rhombohedral PdIn2 in R3m, in the unit cell of AuIn2 by vdW-DF-cx → density of states within about 0.2 eV of the Fermi level 0.484 states/eV per atom, mean Fermi velocity 7.640 10⁵ m/s
monoclinic In2SeS in C2/m by HSE → computed band gap 1.5 eV
Cd2MgMoO6 in I4/m by LDA (remark: doubtful: it includes the strain energy of another functional's geometry) → energy of formation -1.9 eV/atom
ferroelectric LiTaO3 in R3c by GGA-PBEsol → volume 11 Å³/atom; vs measured: volume 10.56 Å³/atom (diffraction)
monoclinic GaAlO3 in Cm, (100) plane strained biaxially by -2.4% by MACE-MPA-0 (machine-learned potential) → volume 10 Å³/atom
cubic Ni (nickel) in Fm-3m by EAM (force field) → bulk modulus 187 GPa; vs measured: bulk modulus 186 GPa (isothermal)
β-gallium oxide in C2/m, uniaxially strained by +1% along [010] by GGA-PBEsol → volume 11 Å³/atom; vs measured: unstrained Ga2O3 (C2/m): volume 10.44 Å³/atom (273 K, diffraction)
monoclinic Hf4S5Te3 in Cm by PET-OMat-S (machine-learned potential) → volume 26 Å³/atom
orthorhombic BiInS2Te in Imm2, under an applied pressure of 4 GPa by PBE+D3(BJ) → computed band gap 0.4 eV
Cs4I3Br in Im-3m by PW91 → computed band gap 3.8 eV
PtFe in Pm-3m, on the lattice of MnFe by GGA-PBEsol → largest spin moment on one atom 1.920 μB; vs measured: unstrained PtFe (chemically ordered): ordered moment 2.8 μB (for Fe, neutron diffraction)
Sn4S3Se4Te in P3m1 by r²SCAN+D3(BJ) → lattice constant a 3.791 Å, lattice constant c 24.80 Å, density 5.458 g/cm³, mean distance to the nearest neighbour 2.673 Å, shortest distance from S to its first shell of neighbours 2.610 Å, longest distance from S to its first shell of neighbours 2.613 Å
rhombohedral NaNCO in R3m, uniaxially strained by +2.4% along [0001] by GGA-PBE → lowest optical phonon at the zone centre (negative if imaginary) 106.9 cm⁻¹, mean electronic relative permittivity 2.135, long-wavelength refractive index (mean over directions) 1.461, birefringence (extraordinary less ordinary index) 0.253; vs measured: unstrained NaNCO (F5_1 type, R3m): refractive index 1.627 (at 589 nm, along c)
CuAu-I-type Ga2AsSb by GGA-PBE → lowest optical phonon at the zone centre (negative if imaginary) 59.85 cm⁻¹
HgBa2Ca2Cu3O8 in P4/mmm, -0.5% biaxial strain in the (001) plane by GGA-PBE → energy relative to the unstrained cell 0.745 meV/atom, mean in-plane stress, positive in tension -1.337 GPa
Mg2ZrO4 in Imma, +1% uniaxial strain along [010] by MACE-MPA-0 (machine-learned potential) → volume 12 Å³/atom
orthorhombic IrWO5 in Amm2 by CHGNet 0.3.0 (machine-learned potential) (remark: without LO-TO splitting) → top optical phonon 826 cm-1
tetragonal Hf2ZrTiO8 in P-4m2 by GGA-PBEsol → lattice constant a 3.520 Å, lattice constant c 10.27 Å, density 8.146 g/cm³, mean distance to the nearest neighbour 2.022 Å
rutile tin dioxide in P42/mnm, (001) plane strained biaxially by +1.5% by LAK → computed band gap 1.5 eV; vs measured: SnO2 (P42/mnm): band gap 3.5 eV (n-type electrode)
trigonal WMoSTe3 in P3m1, (0001) plane strained biaxially by -1% by rev-vdW-DF2 (remark: without LO-TO splitting) → top optical phonon 395 cm-1
monoclinic Sc2Te3 (scandium(III) telluride) in C2/c, +3% biaxial (001) strain at constant perpendicular cell length by GGA-PBEsol → lowest optical phonon at the zone centre (negative if imaginary) 61.42 cm⁻¹
monoclinic Ga4AlP5 in Cm by GGA-PBE (remark: doubtful) → mean electron mass 0.35 m_e
Ge2SSe, 2D sheet, biaxial strain ε∥ = +1.2% by revTPSS → hole mass (harmonic mean over directions) 0.378 m_e
TaPF in P3m1, +2% uniaxial strain along [1-100] by PBE+D3(BJ) → lattice constant a 3.284 Å, lattice constant c 5.400 Å, density 7.694 g/cm³, mean distance to the nearest neighbour 2.328 Å, shortest distance from P to its first shell of neighbours 2.435 Å, longest distance from P to its first shell of neighbours 2.437 Å
tetragonal Ge2Si in I-4m2 by GFN1-xTB (tight binding) → volume 24 Å³/atom
zinc-blende SiGe, [110]–[001] shear strain: +1.8% by r²SCAN (remark: without LO-TO splitting) → top optical phonon 418 cm-1; vs measured: Si0.5Ge0.5 (diamond-type random alloy, Fd-3m): highest zone-centre phonon 490 cm⁻¹ (film, 300 K, Raman scattering)
tetragonal TaAlN in P4/nmm by GGA-PBEsol (remark: doubtful: it includes the strain energy of another functional's geometry) → energy of formation -0.7 eV/atom
rhombohedral Al5PAs4 in R3m by GFN1-xTB (tight binding) → bulk modulus 68 GPa
rock-salt silicon carbide by GGA-PBE → density of states within about 0.2 eV of the Fermi level 0.150 states/eV per atom, energy relative to the R3m structure 742.6 meV/atom, mean Fermi velocity 4.850 10⁵ m/s
rhombohedral Cs6OCl4 in R-3c, (0001) plane strained biaxially by -2% by GGA-PBE → lattice constant a 13.31 Å, lattice constant c 17.14 Å, density 3.620 g/cm³, mean distance to the nearest neighbour 3.110 Å, shortest distance from Cl to its first shell of neighbours 3.483 Å, longest distance from Cl to its first shell of neighbours 3.852 Å; vs measured: unstrained Cs6OCl4 (R-3c): a = 13.247, c = 16.58 Å (diffraction)
2H-BaCoO3 in P63/mmc by PET-OMat-S (machine-learned potential) → volume 14 Å³/atom; vs measured: BaCoO3 (P-6m2): volume 13.11 Å³/atom (diffraction)
rhombohedral HfNb2VC4 in R3m, (0001) plane strained biaxially by -1% by rev-vdW-DF2 → volume 11 Å³/atom